Ba3MgFe2O9 (P-3m1, no. 164); TASK; maximum spin magnetic moment on a single atom: 2.779 μB
BaMn2F6 (P-31m, no. 162), on the lattice of SrMn2F6; DFT-HSE06; maximum spin magnetic moment on a single atom: 4.631 μB
defect chalcopyrite MnGa2Se4; WC; maximum spin magnetic moment on a single atom: 4.192 μB; vs experiment: ordered moment 4.8 μB (for Mn, neutron powder diffraction at 4.2 and 3 K)
MnNF (Pmn21, no. 31), at 8 GPa; LAK; maximum spin magnetic moment on a single atom: 2.565 μB